According to PBE+D3(BJ), MoTaS4 [P-6m2, hexagonal] has an average DOS within approximately ±0.2 eV of the Fermi level of 0.387 states/eV per atom.

At the PBE+D3(BJ) level, Bi4AsTe4Cl [C2/m, monoclinic] (biaxially strained by -3% in the (100) plane) shows a strain energy E_s of 11.84 meV/atom and a mean in-plane stress (negative in compression) of -2.008 GPa.

At the DFT-PBE level, Y2TaNbO8 [P2, monoclinic] (+1.5% [010] uniaxial strain) shows an atomic volume of 12.6 Å³ per atom.

According to WC, Sc4In3N7 [R-3m, rhombohedral] (R-3m-ordered, unlike-pair fraction 29%) has an atomic volume of 11.9 Å³ per atom.

According to DFT-r2SCAN, TiNb2MoN4 [P3m1, trigonal] (biaxially strained by -1% in the (11-20) plane) has an average DOS within approximately ±0.2 eV of the Fermi level of 0.383 states/eV per atom, a strain energy E_s of 4.679 meV/atom and a mean in-plane stress (negative in compression) of -6.975 GPa.

At the DFT-PBEsol level, TaNbCo4 [F-43m] (spins ferromagnetic) shows an atomic volume of 12.2 Å³ per atom.

According to HSE06@PBE, BaCaHf2O6 [P4/mmm, tetragonal] has a calculated band gap of 5.46 eV.

According to DFT-PBE, B2NP [R3m, rhombohedral] (biaxially strained by -1% in the (0001) plane) (remark: without LO-TO splitting) has a highest optical phonon frequency at Γ of 983 cm-1.

At the DFT-PBEsol level, Pd3Zn3Al2 [Pmm2, orthorhombic] (external pressure of 12 GPa) shows a calculated band gap of 0.00 eV.

At the DFT-PBEsol level, NbMo3O8 [C222] shows an atomic volume of 12.7 Å³ per atom.

At the Stillinger-Weber (force field) level, Zn3S2Se [Imm2, orthorhombic] (biaxially strained by -1% in the (010) plane) shows an atomic volume of 20.8 Å³ per atom.

At the Tersoff (force field) level, ordered Si0.5Ge0.5 [Iba2, orthorhombic] (ε_biax = +3.6% in the (001) plane, all other strains zero) shows a strain energy E_s of 28.24 meV/atom and a mean in-plane stress (negative in compression) of 5.958 GPa.

According to SevenNet-l3i5+D3(BJ) (machine-learned potential), Sn4S7Se [Pm] (-3% uniaxial strain along [100]) has a strain energy E_s of 6.374 meV/atom and a uniaxial stress (tension positive) of -2.925 GPa.

At the DFT-r2SCAN level, Zr2Ta5C7 [C2/m] (+1.6% uniaxial strain along [001]) shows a calculated band gap of 0.00 eV.

According to DFT-r2SCAN, Ge8Si7C [Cm, monoclinic] has an average DOS within approximately ±0.4 eV of the Fermi level of 0.062 states/eV per atom.

At the DFT-PBEsol level, Cd3SeTe2 [I-4m2, tetragonal] (-1.2% [100] uniaxial strain) shows an average electron effective mass of 0.05 m₀.

At the mBJ level, BaSrHf2O6 [Imm2] (remark: doubtful) shows a harmonic average of the effective mass of holes over crystal directions of 2.671 m₀.

At the DFT-PBE level, TaRuRhCo [Pmmm, orthorhombic] (external pressure of 2.5 GPa) shows a calculated band gap of 0.00 eV.

At the PBE0 level, Li2ZnTiH8 [P-1] (+1.5% uniaxial strain along [001]) shows a calculated minimum direct energy gap of 3.120 eV.

According to DFT-PBEsol, ThCo2Ge2 [P4/nmm, tetragonal] (ferromagnetic configuration) has an average DOS within approximately ±0.2 eV of the Fermi level of 0.895 states/eV per atom and a spin polarization near the Fermi level of 8.08 %.

At the revTPSS level, K3RbSeTe4 [R3m, rhombohedral] shows a calculated minimum direct energy gap of 1.035 eV.

According to GFN1-xTB (tight binding), Ag2I3 [R-3c, rhombohedral] (external pressure of 4 GPa) has an average DOS within approximately ±0.2 eV of the Fermi level of 0.794 states/eV per atom.

According to MACE-MPA-0+D3(BJ) (machine-learned potential), YErV2O8 [I-4, tetragonal] has a lowest optical-branch frequency at the BZ center (negative for an imaginary mode) of 120.2 cm-1.

According to DFT-PBEsol, NiPdSi2 [P21] has an avg. NN distance at the Ni site (13 neighbors) of 2.675 angstrom.

According to RPBE, RbAu [Pm-3m, cubic] has an atomic volume of 42.5 Å³ per atom. When it is measured, the volume is 34.41 Å³/atom (293 K, diffraction).

At the DFT-PBEsol level, ordered Hf0.25Ti0.75N [C2/m, monoclinic] (biaxially strained by -1.2% in the (100) plane) shows a unit-cell edge length a of 10.13 angstrom, a length of lattice vector b of 3.003 angstrom, a cell parameter along the c axis of 10.38 angstrom, a crystal density of 8.068 g/cm^3, a mean nearest-neighbour (NN) spacing of 2.089 angstrom and a smallest first-neighbour distance of hafnium of 2.151 angstrom.

According to WC, Fe3Mn6GeSi2 [P-3m1] (-1.5% biaxial strain in the (0001) plane) has a total magnetic moment per atom of 0.54 μB per atom.

At the DFT-PBEsol level, HfZrGe2O8 [Pmmm, orthorhombic] shows an average electron effective mass of 0.26 m₀.

At the MACE-MPA-0 (machine-learned potential) level, ScPt3 [Pm-3m, cubic] (in the unit cell of ScGa3) shows a bulk modulus B of 138 GPa.

According to WC, PbZnSeTe [P3m1, trigonal] has an average electron effective mass of 0.31 m₀.

At the DFT-r2SCAN level, CeNiSn [P63/mmc, hexagonal] (external pressure of 1 GPa) shows a relative change in volume ΔV/V_0 of -1.202 %.

At the PBE+D3(BJ) level, Cs2AgBiIBr5 [I4mm] (at 6 GPa) shows an average electron effective mass of 0.26 m₀.